{"compound": "cubic V2FeO4", "measured": "volume = 10.79 Å³/atom (diffraction)", "method": "vdW-DF2", "volume [Å^3/atom]": 11}
{"compound": "rhombohedral BiI3", "space_group": "R-3", "measured": "volume = 42.23 Å³/atom (diffraction)", "method": "SCAN", "volume [Å^3/atom]": 45}
{"compound": "zinc-blende GaAs", "space_group": "F-43m", "measured": "volume = 22.59 Å³/atom (diffraction)", "method": "revTPSS", "volume [Å^3/atom]": 23}
{"compound": "orthorhombic Sb2S3", "measured": "volume = 24.30 Å³/atom (diffraction)", "method": "PBEsol", "volume [Å^3/atom]": 24}